First-principles data

Q: What does PET-OMAD-S (machine-learned potential) give for ordered W₀.₅Mo₀.₅N (P3̄m1)?
A: The Voigt–Reuss–Hill shear modulus is 207.8 GPa, the isotropic Young's modulus in the Voigt–Reuss–Hill (VRH) scheme is 522.6 GPa, the C11 is 546.7 GPa, the C12 is 250.4 GPa, the C13 is 241.7 GPa and the C33 is 682.5 GPa.

Task: estimate the PBE+D3(BJ) result for ordered GaTe₀.₂₅Se₀.₆₂₅S₀.₁₂₅ (P3m1) (-0.5% strain applied along the [112̄0] axis).
Answer: directionally averaged hole effective mass (harmonic mean) 0.272 mₑ, strain energy per atom 0.192 meV atom⁻¹ and stress along the uniaxial loading direction (positive for tension) -0.408 GPa

When SnO2 (P42/mnm) is measured, the volume is 11.91 Å³/atom (diffraction).
Task: estimate the DFT (PBE) result for anatase-type SnO₂.
Answer: atomic volume 14.2 Å³ per atom

Q: What does DFT (PBE) give for ordered Sc₀.₅Ga₀.₂₅Al₀.₂₅N (R3m)?
A: The formation energy per atom is -1.20 eV/atom.

Q: What does LAK give for Co₇Ni (Pmm2)?
A: The calculated bandgap is 0.00 eV.

Task: estimate the DFT (PBEsol) result for In2O3 (C2/m) (-1% uniaxial strain along [001]).
Answer: maximum distance from In to its first-shell neighbors 2.292 Å and mean transverse normal strain 0.382 %

Task: estimate the HSE06@PBE result for an isolated sheet of CaZnCl₄ (in the unit cell of CaCdCl₄).
Answer: calculated direct gap Eg,dir 5.399 eV

Q: What does DFT (PBEsol) give for InAlO3 (R-3c) (remark: doubtful)?
A: The C11 is 328.9 GPa and the C12 is 228.9 GPa.